Calculated properties

formula  symmetry  theory  volume [Å³ per atom]  experiment
NbMo2Cr  F-43m  r2SCAN meta-GGA  15  -
barium bismuth oxyborate (BaBiBO4)  P21/m  r2SCAN meta-GGA  15  -
Y5ZnAl4  P4/mmm  r2SCAN meta-GGA  23  -
FeRh2Cu  P4/mmm  r2SCAN meta-GGA  13  -
Zr6Pd7Ga16  Fm-3m  r2SCAN meta-GGA  16  -
Sr2Ge3O8  P21/c  r2SCAN meta-GGA  15  -
Sc4SnAsTe2  P2/m  r2SCAN meta-GGA  24  -
Sr3CaRu2O9  P21/c  r2SCAN meta-GGA  13  volume = 13.14 Å³/atom (diffraction)
Sc4Ag2GaAl  R-3m  r2SCAN meta-GGA  20  -
NbSeS  P-6m2  r2SCAN+rVV10  21  -
CsRb2Mg2Cl7  I4/mmm  r2SCAN+rVV10  27  -
Ca8Pt2Zn  Cm  r2SCAN meta-GGA  31  -